DFT results

1. Ga3Al2P5 (space group R3m, #160): MACE-MPA-0+D3(BJ) (machine-learned potential) volume per atom 20.2 Å3/atom
2. fcc Co: SevenNet-l3i5 (machine-learned potential) arithmetic mean of the Voigt and Reuss shear moduli 63.02 GPa, Young's modulus E in the Hill approximation 156.1 GPa, elastic tensor component C11 131.9 GPa, elastic tensor component C12 83.35 GPa, elastic tensor component C44 116.8 GPa, VRH Poisson's ratio 0.239; vs lab value: Young's modulus 199.7 GPa (β (fcc), 298 K), C11 225 GPa (298 K), C12 160 GPa (298 K), C44 92 GPa (298 K), Poisson's ratio 0.337 (β (fcc), 298 K); Co (hcp, P63/mmc): shear modulus 76.4 GPa
3. MoReS4 (space group P-6m2), at 4 GPa: LDA density of states N(E) averaged over approximately EF ± 0.2 eV 0.475 states/eV per atom
4. K2Hf2O5 (space group Pnna, #52), (001) plane strained biaxially by -2.25%: PBEsol mean in-plane normal stress in the tension-positive convention -5.156 GPa
5. ZrCrN2 (space group P4/mmm, #123): MACE-MPA-0 (machine-learned potential) volume per atom 10.7 Å3/atom
6. K2S3 (space group Cmc2_1, #36), (001) plane strained biaxially by +3%: PBEsol frequency of the lowest Γ-point optical mode (negative values denote imaginary frequencies) 60.47 1/cm, ε∞ (isotropic average) 4.254, long-wavelength refractive index n∞ averaged over polarisation directions 2.062
7. Mn2SeTe (space group R-3m, #166): PBEsol E_f -0.13 eV per atom
8. Mn2FeTe3 (space group R-3c, #167): PET-OMat-S (machine-learned potential) frequency of the lowest Γ-point optical mode (negative values denote imaginary frequencies) 69.62 1/cm